Within MACE-MPA-0 (machine-learned potential), a neutral Hf-on-Zr antisite in HfZrCN (space group R3m) (pure-element reservoirs, 28-atom supercell) is found to have a formation energy E_f of -0.23 eV.
Experimentally, CoF3 (R-3c) has a volume of 12.09 Å³/atom (diffraction). CoF3 (cobaltic fluoride) (space group R-3c) was studied in DFT (PBE) (remark: not the ground state), where its cell volume per atom equals 12.4 Å3/atom.
A neutral Zr-site vacancy in c-zirconium oxide (24-atom simulation cell) was studied in DFT (PBE), where its average outward relaxation of the first-neighbor shell around the defect equals 0.118 Å and its maximum host-atom displacement equals 0.118 Å.
Measurements on the (110) surface of InSb (F-43m) find an electron affinity of 4.59 eV (single crystal, (110) face, photoelectric threshold minus gap). Within r2SCAN meta-GGA, a (110)-oriented surface of InSb (indium monoantimonide) (14.1 Å slab) is found to have a CBM depth below vacuum of 4.06 eV.
Within r2SCAN meta-GGA, BaSrTi2O6 (space group Fm-3m) (remark: doubtful: the cell and its end members may not have kept one structure) is found to have a mixing enthalpy with respect to I4/mcm SrTiO3 and I4/mcm BaTiO3 of 7.284 meV per atom.
Within SevenNet-0 (machine-learned potential), BaPbS2 (space group R-3m) is found to have a bulk modulus of 47 GPa.
the (100) ordered GeS0.75Se1.25 surface (space group C2) (5.1 Å slab) was studied in HSE06@PBE, where its calculated E_gap equals 1.44 eV.
Within PBE+D3(BJ), ordered Mo0.25W0.75O2 (space group P-6m2) is found to have a density ρ of 9.287 g/cm3, a mean distance to the closest neighbouring atom of 2.047 Å, a cell parameter a of 2.827 Å, a cell parameter along the c axis of 20.04 Å, a mean W–neighbor distance (6 nearest neighbors) of 2.050 Å and a mean Mo–neighbor distance (6 nearest neighbors) of 2.039 Å.